## CsSc(SeO₃)₂ (space group P6₃mc, hexagonal)
HSE results
calculated minimum direct energy gap: 5.84 eV
experimental value: CsSc(SeO3)2 (Pnma): optical gap = 5.2 eV (298 K, UV-vis diffuse reflectance)

## KDyO₂ (space group R3̄m, rhombohedral)
r²SCAN results
remark: 4f levels left out
calculated minimum direct energy gap: 4.72 eV

## BiMgO₃ (space group R3, rhombohedral)
HSE results
calculated minimum direct energy gap: 2.63 eV
calculated fundamental gap including spin–orbit effects: 1.98 eV

## calcium-ferrite-type CaGa₂O₄ (space group Pnma, orthorhombic)
HSE results
calculated minimum direct energy gap: 5.18 eV
calculated fundamental gap including spin–orbit effects: 5.08 eV

## RbCuO (space group I4/mmm, tetragonal)
HSE results
calculated minimum direct energy gap: 2.78 eV
calculated fundamental gap including spin–orbit effects: 2.76 eV

## alpha-Mn₂SiO₄
HSE results
calculated minimum direct energy gap: 3.80 eV

## NiMnP2O7 (space group C2)
HSE results
calculated minimum direct energy gap: 4.76 eV
density: 3.96 g/cc
energy relative to competing phases: 0 meV/atom

## TlIn₂GaTe₄ (space group I222, orthorhombic)
HSE results
calculated minimum direct energy gap: 0.55 eV

## SiSe₂ (space group P2₁/c, monoclinic)
HSE results
calculated minimum direct energy gap: 3.25 eV
calculated fundamental gap including spin–orbit effects: 3.24 eV
experimental value: SiSe2 (phase not stated): band gap = 2.4 eV

## LiCu2PS4 (space group Pmn21)
HSE results
calculated minimum direct energy gap: 2.85 eV

## YS2 (space group C2/m)
HSE results
calculated minimum direct energy gap: 3.13 eV
calculated fundamental gap including spin–orbit effects: 2.85 eV

## Na₂PdSe₂ (space group Cmc2₁, orthorhombic)
HSE06+D3 results
calculated minimum direct energy gap: 2.21 eV
calculated fundamental gap including spin–orbit effects: 1.57 eV
density: 4.96 g/cc
energy relative to competing phases: -43 meV/atom

## K2BeGeTe4 (space group I-42m)
HSE results
calculated minimum direct energy gap: 1.38 eV
calculated fundamental gap including spin–orbit effects: 0.95 eV

## tetragonal TlInTe2 (space group I4/mcm)
HSE results
calculated minimum direct energy gap: 1.08 eV

## Zn5TeSe4 (space group I-4m2)
HSE results
calculated minimum direct energy gap: 2.11 eV
calculated fundamental gap including spin–orbit effects: 1.88 eV

## Cu2HgSnS4 (space group I-42m)
HSE results
calculated minimum direct energy gap: 0.69 eV
calculated fundamental gap including spin–orbit effects: 0.69 eV
experimental value: band gap = 0.9 eV (powder, diffuse reflectance), band gap = 0.83 eV (powder, UV/Vis/NIR diffuse reflectance)

## B1 BaO
HSE results
calculated minimum direct energy gap: 3.32 eV
calculated fundamental gap including spin–orbit effects: 3.28 eV
experimental value: smallest direct gap = 3.98 eV (NaCl type, single crystal, 2 K, direct gap at X point), band gap = 3.9 eV

## InAsF6 (space group R-3)
HSE results
calculated minimum direct energy gap: 4.89 eV
calculated fundamental gap including spin–orbit effects: 4.71 eV

## Bi₂WO₆ (space group C2/m, monoclinic)
HSE results
calculated minimum direct energy gap: 3.33 eV
calculated fundamental gap including spin–orbit effects: 3.07 eV

## Pr₃NbO₄I₆ (space group P6₃/m, hexagonal)
HSE results
remark: 4f levels left out
calculated minimum direct energy gap: 2.05 eV

## Y3GaO6 (space group Cmc21)
HSE results
calculated minimum direct energy gap: 5.60 eV
experimental value: band gap = 5.49 eV (powder, UV-visible absorption)

## Cu₂ZnSnTeSe₃ (space group Cm, monoclinic)
HSE06+D3 results
calculated minimum direct energy gap: 0.69 eV
calculated fundamental gap including spin–orbit effects: 0.60 eV
density: 5.95 g/cc
energy relative to competing phases: 19 meV/atom

## SbO(PO₄) (space group C2/c, monoclinic)
HSE results
calculated minimum direct energy gap: 4.84 eV
calculated fundamental gap including spin–orbit effects: 4.84 eV

## Li₃BN₂ (space group P2₁/c, monoclinic)
HSE results
calculated minimum direct energy gap: 4.84 eV
density: 1.78 g/cc
energy relative to competing phases: -170 meV/atom
experimental value: density = 1.737 g/cm³ (β, monoclinic, calculated from X-ray cell)

## Ag₂ZnSnSe₃S (space group Cm, monoclinic)
HSE results
calculated minimum direct energy gap: 0.78 eV
calculated fundamental gap including spin–orbit effects: 0.75 eV

## rhombohedral Sb2Se3 (space group R-3m)
HSE results
calculated minimum direct energy gap: 0.16 eV
experimental value: Sb2Se3 (phase not stated): smallest direct gap = 1.17 eV (polycrystal, stoichiometric)

## zircon (ZrSiO₄)
HSE results
calculated minimum direct energy gap: 6.77 eV
calculated fundamental gap including spin–orbit effects: 6.49 eV
density: 4.66 g/cc
energy relative to competing phases: -20 meV/atom
experimental value: band gap = 7.1 eV (estimate from synchrotron-excited luminescence spectra), density = 4.6 g/cm³ (zircon, pycnometry)

## Cu₂BeGeTe₄ (space group I4̄2m, tetragonal)
HSE results
calculated minimum direct energy gap: 0.36 eV
calculated fundamental gap including spin–orbit effects: 0.00 eV

## NaLi₂Sb (space group Fm3̄m, cubic)
r²SCAN+rVV10 results
calculated minimum direct energy gap: 2.45 eV

## lanarkite-type Pb₂MoO₅
HSE results
calculated minimum direct energy gap: 4.07 eV

## Sm₃BiO₆ (space group R3̄, rhombohedral)
HSE results
remark: 4f levels left out
calculated minimum direct energy gap: 3.85 eV

## stannite-type Ag₂ZnSnS₄
HSE results
calculated minimum direct energy gap: 1.35 eV
calculated fundamental gap including spin–orbit effects: 1.34 eV